Simulation summary

When CdZnW2O8 (space group P2) (+3% biaxial strain in the (100) plane, other dimensions held) is calculated with PBE (remark: doubtful), the hole effective mass (harmonic mean over directions) is 1.366 m₀.

We ran PBE+D3 on PbZnTe2 (space group P-4m2) (remark: doubtful: the gap is so narrow that the bands may be inverted) and found that its hole effective mass (harmonic mean over directions) is 0.431 m₀.

When TiSiC2 (space group P3m1) is calculated with PW91, the hole effective mass (harmonic mean over directions) is 0.977 m₀.

When CsCu2I3 (space group Cmcm) is calculated with PBE, the hole effective mass (harmonic mean over directions) is 1.599 m₀.

When InSc2AlN4 (space group I-4m2) is calculated with PBE, the hole effective mass (harmonic mean over directions) is 0.710 m₀.

When tetragonal ZrO2 is calculated with PBEsol (remark: doubtful), the hole effective mass (harmonic mean over directions) is 1.537 m₀.

When K2TaVO6 (space group Amm2) is calculated with PBEsol (remark: doubtful), the hole effective mass (harmonic mean over directions) is 1.579 m₀.

We ran PBE+D3(BJ) on WSSe (space group P-6m2) and found that its hole effective mass (harmonic mean over directions) is 0.715 m₀.

We ran LAK on In2Al3As5 (space group R3m) (+2% biaxial strain in the (0001) plane) and found that its hole effective mass (harmonic mean over directions) is 0.217 m₀, its total energy per atom referenced to zero strain is 8.924 meV per atom and its average in-plane stress (tensile positive) is 2.762 GPa.

We ran mBJ on Ti4Pt3NiGe4 (space group R3m) and found that its hole effective mass (harmonic mean over directions) is 0.815 m₀.

When ordered Ga0.5Al0.5P (space group Cm) (-1.2% uniaxial strain along [010]) is calculated with mBJ, the hole effective mass (harmonic mean over directions) is 0.431 m₀.

When B2O3 (space group R-3c) is calculated with r2SCAN (remark: doubtful), the hole effective mass (harmonic mean over directions) is 1.879 m₀.

We ran PBEsol on Cu2CdSiSe4 (space group I-4) and found that its hole effective mass (harmonic mean over directions) is 0.161 m₀.

We ran PBE on a sheet of PbSnS2 (+0.75% biaxial strain in its plane) and found that its hole effective mass (harmonic mean over directions) is 0.439 m₀, its total energy per atom referenced to zero strain is 0.684 meV per atom and its average in-plane stress σ2D (+ tensile, − compressive) is 0.365 N/m.

When orthorhombic GeS (+2% uniaxial strain along [001], other dimensions held) is calculated with GLLB-SC (remark: doubtful), the hole effective mass (harmonic mean over directions) is 0.563 m₀. In experiments on unstrained GeS (orthorhombic layered, Pnma), the hole mass is 2.44 m_e (along c, 77 K, ARPES).

We ran PBE+D3(BJ) on InGa3Se3S (space group P3m1) and found that its hole effective mass (harmonic mean over directions) is 0.201 m₀, its G_Hill is 18.62 GPa, its isotropic Young's modulus in the Voigt–Reuss–Hill (VRH) scheme is 46.38 GPa, its elastic stiffness coefficient c11 is 85.94 GPa and its elastic stiffness coefficient c12 is 24.50 GPa.

When MgBe2N2 (space group P-3m1) is calculated with rSCAN, the hole effective mass (harmonic mean over directions) is 0.732 m₀.

We ran LDA on Zn2SnTe3 (space group P3m1) (remark: doubtful: the gap is so narrow that the bands may be inverted) and found that its hole effective mass (harmonic mean over directions) is 0.319 m₀.

We ran LDA on Hf2SnGeO8 (space group Cmmm) and found that its hole effective mass (harmonic mean over directions) is 1.724 m₀.

When Na6O2BrI (space group P4/mmm) is calculated with LDA, the hole effective mass (harmonic mean over directions) is 1.227 m₀.

We ran PBEsol on PbBr2 (space group P42/mnm) (+1% biaxial strain in the (001) plane) and found that its hole effective mass (harmonic mean over directions) is 0.816 m₀, its total energy per atom referenced to zero strain is 0.655 meV per atom and its average in-plane stress (tensile positive) is 0.300 GPa.

When H4PF (space group P6_3mc) is calculated with LDA (remark: doubtful), the hole effective mass (harmonic mean over directions) is 6.022 m₀.

We ran LDA on ZnAl2SiO6 (space group P-3m1) (at 3 GPa) and found that its hole effective mass (harmonic mean over directions) is 1.365 m₀.

When Ga3Al3P2As4 (space group P3m1) (+3.38% shear strain between [1-100] and [0001]) is calculated with GLLB-SC, the hole effective mass (harmonic mean over directions) is 0.241 m₀.

We ran LDA on Sn2Ge2Se3Te (space group Pm) (+1.6% uniaxial strain along [010]) and found that its hole effective mass (harmonic mean over directions) is 0.188 m₀, its total energy per atom referenced to zero strain is 1.118 meV per atom and its uniaxial stress (tension positive) is 0.930 GPa.

We ran PBE on ScInGa2O6 (space group R3) (remark: doubtful) and found that its hole effective mass (harmonic mean over directions) is 1.832 m₀.

We ran PW91 on BiSb3Zr4O14 (space group R-3m) and found that its hole effective mass (harmonic mean over directions) is 2.112 m₀.

When Ba4HfZr3O12 (space group Im-3m) (+2% biaxial strain in the (001) plane) is calculated with GLLB-SC (remark: doubtful), the hole effective mass (harmonic mean over directions) is 1.548 m₀.

We ran PBE+D3(BJ) on B3N2P (space group Amm2) (remark: doubtful) and found that its hole effective mass (harmonic mean over directions) is 0.487 m₀.

We ran PBE on Sr2TiPbO6 (space group Fm-3m) (remark: doubtful) and found that its hole effective mass (harmonic mean over directions) is 1.202 m₀.

We ran PBE on LiTaO3 (space group R-3c) (at 4 GPa) (remark: doubtful) and found that its hole effective mass (harmonic mean over directions) is 0.774 m₀.

When LiNbO3-type ZnGeO3 (space group R3c) is calculated with TPSS, the hole effective mass (harmonic mean over directions) is 2.593 m₀.